{"formula": "KCdAs", "sg": "No. 194", "xc": "G0W0 with spin-orbit coupling", "theoretical band gap Eg [eV]": 0.4}
{"formula": "antiperovskite La3SnN", "xc": "r²SCAN", "theoretical band gap Eg [eV]": 0.0}
{"formula": "LiZnP", "sg": "P4/nmm", "xc": "HSE06", "theoretical band gap Eg [eV]": 1.8, "measured": "LiZnP (F-43m): band gap = 2.12 eV (95 K)"}
{"formula": "Nb3GeN", "sg": "No. 63", "xc": "r²SCAN", "theoretical band gap Eg [eV]": 0.0}
{"formula": "double perovskite Ba2ScSbO6", "xc": "HSE06", "theoretical band gap Eg [eV]": 5.3, "measured": "band gap = 4.2 eV (powder, diffuse reflectance)"}
{"formula": "WRh3", "sg": "No. 194", "xc": "r²SCAN", "theoretical band gap Eg [eV]": 0.0}
{"formula": "Cs2AgAlF6", "sg": "No. 225", "xc": "HSE06", "theoretical band gap Eg [eV]": 5.7}
{"formula": "NaTlSe2", "sg": "No. 166", "xc": "HSE06", "theoretical band gap Eg [eV]": 0.8}